Simulation summary

Crystal	Space group	Case	Theory	Remark	Result	expt.
KNaOsO4	I-4	-	HSE	-	computed band gap 2.51 eV	-
orthorhombic TiNi$_2$	Cmcm, no. 63	under uniaxial strain of +2% in the [010] direction	HSE	doubtful: the average over energy may be far from the value at the Fermi level itself, and can even change the other way	density of states within about 0.2 eV of the Fermi level 0.562 states/eV per atom	-
rhombohedral GaAl$_2$B$_2$P$_5$	R3m, no. 160	-	r²SCAN	without LO-TO splitting	highest zone-center phonon frequency 760 cm⁻¹	-
cubic ScAgCd$_2$	Fm$\bar{3}$m, no. 225	lattice parameters set to ScAgZn$_2$ values	r²SCAN	-	lowest optical phonon at the zone centre (negative if imaginary) 159.4 cm⁻¹	-
triclinic SrCuAgGeS$_3$Se	P1, no. 1	at p = 8 GPa	HISS	doubtful: this method may have relaxed the cell to another structure than the given one	computed smallest direct gap 2.102 eV	-
tetragonal ScZrV$_2$P$_2$	I4mm, no. 107	-	PBEsol+DMFT	-	largest lasting moment of a d shell in the paramagnet 0.146 μB; largest instantaneous moment of a d shell 1.812 μB; mass enhancement of the quasiparticles 1.172	-
orthorhombic Sn$_4$N$_4$At$_3$Br	Fmm2, no. 42	-	optB86b-vdW	doubtful: the gap is so narrow that the bands may be crossed or inverted	computed smallest direct gap 0.311 eV	-
CuAu-ordered AgInSe$_2$	-	-	HSE	-	computed smallest direct gap 0.748 eV; hole mass (harmonic mean over directions) 0.228 m_e	AgInSe2 (I-42d): band gap 1.2 eV (powder, optical band gap)